Computed values

TaNbC (P3m1), (11-20) surface, 9.3 Å film; PBEsol; surface energy σ: 3.55 J/m²
(11-20)-oriented AsGaInP surface (R3m), film thickness 6.1 Å; PBEsol; surface energy σ: 0.63 J/m²
AlCu (R-3m), (10-10) surface, 4.8 Å film; PBEsol; vacuum work function: 4.48 eV
Ta-W compound TaW3 (R-3m), (0001)-oriented surface, film thickness 3.7 Å; PBE; vacuum work function: 4.09 eV
(11-20)-oriented ordered Ta0.5Nb0.5C surface (P-6m2), film thickness 9.2 Å; PBE (remark: doubtful: it includes the strain energy of another functional's geometry); surface energy σ: 2.24 J/m²
Hf8Al3Ge (P422); TPSS (remark: doubtful: it includes the strain energy of another functional's geometry); alloy formation enthalpy from the I4/mcm parent compounds Hf2Ge and Hf2Al: -9.092 meV atom⁻¹
Cd4STeSe2 (Pm); PET-OMat-S+D3(BJ) (machine-learned potential); ΔEf: -0.52 eV/atom
TaNbN2 (P-6m2), (11-20) surface, 4.5 Å film; PET-OMat-S (machine-learned potential); surface energy σ: 2.18 J/m²
NiH (Fm-3m), (001) surface, 11.2 Å film; MACE-MPA-0 (machine-learned potential); surface energy σ: 2.56 J/m²
scandium aluminum oxide ScAlO3 (R-3); r2SCAN (remark: doubtful: it includes the strain energy of another functional's geometry); ΔEf: -3.56 eV/atom
ferroelectric orthorhombic HfO2; PET-OMAD-S (machine-learned potential); volume: 10.9 Å³/atom [experiment: HfO2 (P21/c): volume 11.53 Å³/atom (diffraction)]
cesium tin bromide CsSnBr3 (R-3m); MACE-MPA-0 (machine-learned potential); volume: 40.8 Å³/atom
hafnium zirconium titanium oxide HfZrTi2O8 (Cm); PBEsol; avg. distance from Zr to its 6 NNs: 2.076 Å; avg. distance from Hf to its 6 NNs: 2.061 Å
(11-20)-oriented PbSeSnTe surface (R3m), film thickness 4.4 Å; PBEsol; ionisation energy: 4.66 eV
GeAsSe, Ga substituting for Ge (site 1 of 2) in a sheet, 25% Ga; PBEsol; lattice parameter a: 5.049 Å; unit cell dimension b: 10.29 Å; distance between the outermost atomic planes: 3.498 Å; average bond length at the dopant site (4 nearest neighbors): 2.447 Å; areal strain based on area per atom: 1.434 %
(001)-oriented FeB-type SiTi surface (Pnma), film thickness 5.0 Å; PBEsol; vacuum work function: 4.36 eV
β-GaN; Stillinger-Weber (force field); volume: 11.5 Å³/atom [experiment: GaN (P63mc): volume 11.52 Å³/atom (diffraction)]
Th-Al compound ThAl2 (P6/mmm), (11-20)-oriented surface, film thickness 6.6 Å; PBEsol; electronic density of states near the Fermi level (within about 0.2 eV): 0.962 states/eV per atom
Pt2Se4Te4TiZr, two-dimensional (2D) nanosheet; r2SCAN; avg. NN distance rNN: 2.575 Å; distance between the outermost atomic planes: 3.393 Å; lattice parameter a: 7.632 Å; unit cell dimension b: 12.76 Å; avg. distance from Ti to its 8 NNs: 2.817 Å; avg. distance from Zr to its 8 NNs: 2.886 Å
(010)-oriented MoPt2-type Pt2V surface, film thickness 5.7 Å; LDA (remark: doubtful: it includes the strain energy of another functional's geometry); surface energy σ: 3.20 J/m²
Sr2HfTiO6 (I4/m); PBE (remark: doubtful); conduction-band effective mass: 0.79 m0
hafnium niobium aluminum carbide HfNbAlC (P-3m1), (10-10)-oriented surface, film thickness 11.1 Å; PBE; electronic density of states near the Fermi level (within about 0.2 eV): 0.587 states/eV per atom
Cd2O8SSe (Pm); PBE; conduction-band effective mass: 0.40 m0
Mg2SnSiN4 (P21); PBE; directionally averaged hole effective mass (harmonic mean): 1.855 m0